Simulation summary

| formula | space group | case | theory | remark | result | observed |
|---|---|---|---|---|---|---|
| rhombohedral ScInGaAlO6 | R3, No. 146 | neutral Ga on the Sc site (GaSc), supercell of 40 atoms | PBEsol | - | mean outward shift of the defect site's first shell of neighbours -0.067 Å; largest shift of a host atom 0.088 Å | - |
| Ga2TeSe | P-6m2 | Sb substituting for Te, 1 in 8 | PBE+D3(BJ) | - | lattice constant a 3.936 Å; lattice constant c 16.26 Å; mean distance from the doped site to its 3 nearest neighbours 2.617 Å; change in volume per atom -1.037 % | - |
| InGa2Al3P6 | Cm | - | PBEsol | - | mean electron effective mass 0.38 m_e | - |
| CsLiBr2 | P4/nmm | (100) surface, 7.8 Å film | PET-MAD-S 1.6 (machine-learned potential) | - | surface energy 0.20 J/m2 | - |
| GeGa2Te4 | - | neutral Ga vacancy (site 1 of 2) in a sheet, 28-atom cell | PBEsol | - | density of states within about 0.4 eV of the Fermi level 0.437 states/eV per atom | - |
| silicon nitride | - | (0001)-cut slab, thickness ≈ 7 Å, Sb substituted for the outermost N | PBEsol | - | mean distance to the nearest neighbour 1.796 Å; height between the outermost atoms 8.563 Å; distance from a replaced site to the nearest atom of the rest of the film 2.912 Å | - |
| orthorhombic PtNiZn2(110) slab | Pmmm, No. 47 | 6.4 Å slab | PBEsol | - | mean distance to the nearest neighbour 2.504 Å; distance between the film's outermost nuclei 4.442 Å; shortest distance between two atoms 2.414 Å | - |
| MnP-type platinum silicide | - | - | PBEsol | - | formation energy -0.71 eV/atom | formation enthalpy = -120 kJ/mol (298.15 K) |
| monoclinic Zr2TiSe6 | C2/m, No. 12 | two-dimensional structure, 1 ML | r2SCAN+D3(BJ) | - | ionization energy 5.75 eV | - |
| Mg4SnSi3N8 | C2 | neutral Mg-on-Si antisite (site 2 of 2), 32-atom cell | PBE | - | net spin moment of the cell 1.999 μB; largest spin moment on one atom 0.245 μB | - |
| rhombohedral Cd2AsI(11-20) slab | R3m, No. 160 | 6.7 Å slab | PBE | doubtful: it includes the strain energy of another functional's geometry | surface energy 0.23 J/m2 | - |
| monoclinic WMoS4 | Cm, No. 8 | two-dimensional structure, number of layers: 2 | r2SCAN+rVV10 | - | calculated band gap 1.34 eV | WMoS4 (alloy, P63/mmc): band gap = 2.2 eV (1 layer, 300 K, scanning tunnelling spectroscopy) |